DFT results

[DFT (PBEsol)] alpha-Tl: atomic volume = 28.2 Å^3/atom [observed: volume = 28.04 Å³/atom (5 K, diffraction)]
[DFT (PBE)] L10 PtZn (P4/mmm): atomic volume = 14.6 Å^3/atom [observed: volume = 14.40 Å³/atom (diffraction)]
[PET-OMAD-S (machine-learned potential)] Au2CdHfSn2 (R3m): atomic volume = 22.4 Å^3/atom
[MACE-MPA-0 (machine-learned potential)] wurtz-stannite MgCu2SiSe4: atomic volume = 22.6 Å^3/atom [observed: volume = 21.98 Å³/atom (293 K, diffraction)]
[PET-MAD-S 1.6 (machine-learned potential)] AuGaTe2 (Cm): atomic volume = 30.8 Å^3/atom
[DFT (PBE)] Pb4Se3S (Pm-3m): atomic volume = 29.4 Å^3/atom
[PET-MAD-S 1.6 (machine-learned potential)] Ta3Ti (Cmmm): atomic volume = 17.9 Å^3/atom
[PET-OMat-S (machine-learned potential)] Al2Ga2PAs2Sb (P2): atomic volume = 24.5 Å^3/atom